We ran HSE06 hybrid DFT on PdAu (P3̄m1, trigonal) and found that its formation energy is -0.03 eV/atom.
We ran MS-PBEl on Cu₂SnSb (R3̄m, rhombohedral) and found that its formation energy is 0.14 eV/atom.
We ran PET-OMAD-S (machine-learned potential) on CaMgPd₂Al₂ (P3̄m1, trigonal) and found that its formation energy is -0.65 eV/atom.
When Cd₃Mg₃S₅Te (P3m1, trigonal) is calculated with WC (remark: doubtful: it includes the strain energy of another functional's geometry), the formation energy is -0.95 eV/atom.
We ran SCAN+rVV10 on MoRh₂Al (P4/mmm, tetragonal) and found that its formation energy is -0.74 eV/atom.
When Ta2RuCN2 (Pm) is calculated with HSE06 hybrid DFT, the formation energy is -0.27 eV/atom.
When BiSBr (bismuth sulfide bromide) (P3m1, trigonal) is calculated with PET-OMat-S+D3(BJ) (machine-learned potential), the formation energy is -0.71 eV/atom. In experiments on BiSBr (Pnma), the formation enthalpy is -168 kJ/mol (give or take 0.02, at 298 K, from decomposition pressures).
We ran HSE06 hybrid DFT on HfSeH₂ (Pmn2₁, orthorhombic) and found that its formation energy is -0.85 eV/atom.
When ordered Sn₀.₁Ge₀.₃Si₀.₆ (I4̄m2, tetragonal) is calculated with DFT (PBEsol), the formation energy is 0.06 eV/atom.
We ran r2SCAN meta-GGA on CaScCu2Ga2 (P-3m1) and found that its formation energy is -0.50 eV/atom.
We ran MS-B86bl on ordered Sn₀.₅Ge₂.₅Nb₂ (R3m, rhombohedral) (remark: doubtful: it includes the strain energy of another functional's geometry) and found that its formation energy is 0.06 eV/atom.
We ran r2SCAN meta-GGA on Ti4NbWAl6 (C2/m) and found that its formation energy is -0.38 eV/atom.
We ran rev-vdW-DF2 on ordered Rb₀.₂₅K₀.₅Na₀.₂₅Cl (P2/m, monoclinic) and found that its formation energy is -2.08 eV/atom.
We ran AM05 on TaW5 (Cmmm) (remark: doubtful: it includes the strain energy of another functional's geometry) and found that its formation energy is -0.06 eV/atom.
We ran r2SCAN meta-GGA on ordered Zn₀.₅Cd₀.₅S₀.₂₅Se₀.₅Te₀.₂₅ (Amm2, orthorhombic) and found that its formation energy is -0.72 eV/atom.
We ran MACE-MPA-0+D3(BJ) (machine-learned potential) on CaGeO₃ (calcium metagermanate) (R3̄, rhombohedral) and found that its formation energy is -2.51 eV/atom. In the lab, CaGeO3 (triclinic, P-1) shows a formation enthalpy of -1285.3 kJ/mol (298 K).